First-principles data

Bi$_5$SbS$_4$Te$_5$ (space group P3m1), biaxially strained by +2% in the (0001) plane, cell otherwise fixed by HSE06+D3 -> calculated band gap 0.55 eV
AgHg$_8$ (space group I4/mmm) by PET-OMAD-S (machine-learned potential) (remark: doubtful: it relaxed to a cell whose proportions differ from the given one's by over 8%) -> elastic constant C11 34.65 GPa, elastic constant C12 55.52 GPa, elastic constant C13 41.77 GPa, elastic constant C33 49.32 GPa, elastic constant C44 -10.05 GPa
AlCdRh$_4$Sc$_2$ (space group P4/mmm), cell parameters taken from Sc$_2$Rh$_4$TlAl by rev-vdW-DF2 -> calculated band gap 0.00 eV
V$_2$CaO$_6$ (space group P$\bar{3}$1m) by PBEsol+DMFT -> largest lasting moment of a d shell in the paramagnet 0.027 μB, largest instantaneous moment of a d shell 1.435 μB
Nb$_2$WS$_3$Se$_3$ (space group P3m1) by r²SCAN-L (remark: doubtful: it includes the strain energy of another functional's geometry) -> formation energy -0.83 eV/atom
antiperovskite InSc$_3$N by PBEsol -> volume 17.3 Å³/atom; vs lab value: volume 17.60 Å³/atom (diffraction)
PtZr$_2$S$_6$ (space group P$\bar{3}$1m), biaxial ε$_∥$ = +2%, (0001) plane by HSE06+BSE -> median energy of the optical transitions 3.975 eV
SnZrPb$_2$O$_6$ (space group P4/mmm) by evGW@r²SCAN -> calculated band gap 2.64 eV
Al$_2$PAs (space group R$\bar{3}$m) by r2SCAN -> density 2.961 g/cm³, mean distance to the nearest neighbour 2.390 Å, lattice constant a 3.941 Å, lattice constant c 40.00 Å, mean distance from the Al site to its 4 nearest neighbours 2.474 Å
Ta$_5$ZrB$_6$ (space group C2/m), biaxial ε$_∥$ = +1%, (001) plane by r2SCAN -> density of states within about 0.4 eV of the Fermi level 0.191 states/eV per atom, energy relative to the unstrained cell 3.813 meV/atom, mean in-plane stress, positive in tension 4.858 GPa
WNb$_2$VSe$_8$ (space group Pmm2) by rVV10 -> bulk modulus 46 GPa
TaHfCSi (space group R3m) by LDA -> volume 14.2 Å³/atom
PtPd$_4$RuSi$_3$ (space group Amm2) by r2SCAN (remark: without LO-TO splitting) -> highest zone-center phonon frequency 396 cm-1
TiBaO$_3$ (space group Amm2), [010]–[100] shear strain: +4.5% by revTPSS (remark: doubtful) -> mean electron effective mass 0.58 m_e; vs lab value: unstrained TiBaO3 (phase not stated): electron mass 10 m_e (smallest effective mass, slightly oxygen-deficient)
Mn$_4$NbZr$_3$ (space group Pmmm) by r2SCAN -> net magnetic moment 0.24 μB/atom
RuNb$_7$ (space group I4/mmm) by HSE06 -> bulk modulus 203 GPa
In2Al4P3Bi3 (space group P3m1) by r2SCAN -> density 5.290 g/cm³, mean distance to the nearest neighbour 2.523 Å, lattice constant a 4.260 Å, lattice constant c 21.12 Å, mean distance from the Bi site to its 4 nearest neighbours 2.745 Å
PdAu2In4 (space group R-3m) by SCAN (remark: doubtful: it includes the strain energy of another functional's geometry) -> formation energy -0.40 eV/atom
Ag$_5$F$_4$I (space group I4/m), biaxially strained by +2.25% in the (001) plane, cell otherwise fixed by PET-MAD-S 1.6 (machine-learned potential) -> energy relative to the unstrained cell 7.547 meV/atom, mean in-plane stress, positive in tension 2.931 GPa
KInBr3 (space group R3) by HSE06 -> density 3.478 g/cm³, mean distance to the nearest neighbour 2.874 Å, lattice constant a 7.973 Å, lattice constant c 20.48 Å, mean distance from the Br site to its first shell of neighbours 2.707 Å
AlAg$_7$ (space group Fmmm) by EAM (force field) (remark: without LO-TO splitting) -> highest zone-center phonon frequency 227 cm-1
VTi$_3$N$_4$ (space group Cmmm) by LDA (remark: doubtful: it includes the strain energy of another functional's geometry) -> formation energy -1.97 eV/atom
Sr3CaSe4 (space group Pm-3m), +1.12% shear strain between [110] and [001] by BLYP -> calculated smallest direct gap 2.366 eV
RuSrTeO$_6$ (space group P$\bar{3}$1m) by MACE-MPA-0+D3(BJ) (machine-learned potential) -> bulk modulus 75 GPa